DFT results

N2NbY (P6_3/mmc); HISS; calculated Eg: 0.54 eV
Cu3Ga2Pd4 (P-3m1), (10-10) slab, film thickness 14.5 Å; DFT (PBEsol); calculated Eg: 0.00 eV
CoNiTiZn (I-4m2), (100) slab, film thickness 7.7 Å; HSE06 hybrid DFT; calculated Eg: 0.00 eV
IrPt3Sb8 (R-3), (0001) surface, 3.7 Å film; HSE06 hybrid DFT; calculated Eg: 0.00 eV
Ge3O4 (Pbam); HSE06 hybrid DFT; calculated Eg: 2.43 eV
CdZr (P4/nmm), (101) slab, film thickness 8.7 Å; r²SCAN+SOC; calculated Eg: 0.00 eV
AgBr4H2Rb (I222), (010) slab, film thickness 8.1 Å; HSE06 hybrid DFT; calculated Eg: 4.62 eV
AgCNTe (Pnnm); HSE06 hybrid DFT; calculated Eg: 2.73 eV
Pb4SnSe2Te3 (I4mm), (100) surface, 8.9 Å film; HSEsol; calculated Eg: 1.01 eV
AlCoIrPt (P4mm), (110) slab, film thickness 3.9 Å; DFT (PBEsol); calculated Eg: 0.00 eV
SrSnO3 (R-3c), (11-20) surface, 5.8 Å film; HSE06 hybrid DFT; calculated Eg: 3.38 eV [measured: bulk SrSnO3 (Pnma): band gap = 4.1 eV]
strontium hydride iodide (P4/nmm), ultrathin sheet, 2L; HISS; calculated Eg: 5.19 eV
ScTi3 (Pmmn), (001) slab, film thickness 20.9 Å; HISS; calculated Eg: 0.00 eV
Ta6Zn7 (R-3m), (10-11) surface, 4.3 Å film; HSE06 hybrid DFT; calculated Eg: 0.00 eV
CrI6LiRb2 (P-3m1), (10-10) slab, film thickness 13.6 Å; HSE06 hybrid DFT; calculated Eg: 2.07 eV
La2AgCu (Pmc21), (110) surface, 3.7 Å film; WC; calculated Eg: 0.00 eV
PbO2 (Pnma); SCAN; calculated Eg: 0.00 eV [measured: PbO2 (β, P42/mnm): optical gap = 1.7 eV]
Ni3TiZn2 (P-3m1), (10-10) slab, film thickness 7.1 Å; HSE06 hybrid DFT; calculated Eg: 0.00 eV
ZrPd2Ag (P4/mmm), (110) surface, 7.3 Å film; HSE06 hybrid DFT; calculated Eg: 0.00 eV
Ni5Pd (P-6m2), (11-20) slab, film thickness 3.8 Å; HISS; calculated Eg: 0.00 eV
Ir2NbV (P4/mmm); r2SCAN meta-GGA; calculated Eg: 0.00 eV
Dy2IrRu3Si4 (C222); PBEsol+DMFT (remark: 4f levels left out); calculated Eg: 0.00 eV
YGa3Al2 (P-3m1), (10-10) surface, 11.7 Å film; HSE12; calculated Eg: 0.00 eV
C3NbTa2 (Cmcm), (001) slab, film thickness 6.7 Å; r2SCAN meta-GGA; calculated Eg: 0.00 eV
CaS5Sn2 (P-1), (110) slab, film thickness 7.7 Å; HSE06 hybrid DFT; calculated Eg: 1.65 eV
PbTe2 (Pnnm), (001) slab, film thickness 9.5 Å; DFT (PBEsol); calculated Eg: 0.47 eV
Y4RuCu2Zn (R-3m), (11-20) surface, 12.2 Å film; HSE06 hybrid DFT; calculated Eg: 0.00 eV
Ni5Ga2Sb (I4/mmm), (100) surface, 5.6 Å film; DFT (PBEsol); calculated Eg: 0.00 eV
NiRu7Si12 (C222); mTASK; calculated Eg: 0.00 eV
Mg2ZnCoF8 (P-1); r2SCAN meta-GGA; calculated Eg: 1.95 eV
CoGe2Hf2 (P4/mbm), (100) slab, film thickness 6.2 Å; r²SCAN+rVV10; calculated Eg: 0.00 eV
TaNiP (Pnma), (100) surface, 12.1 Å film; HSE06 hybrid DFT; calculated Eg: 0.00 eV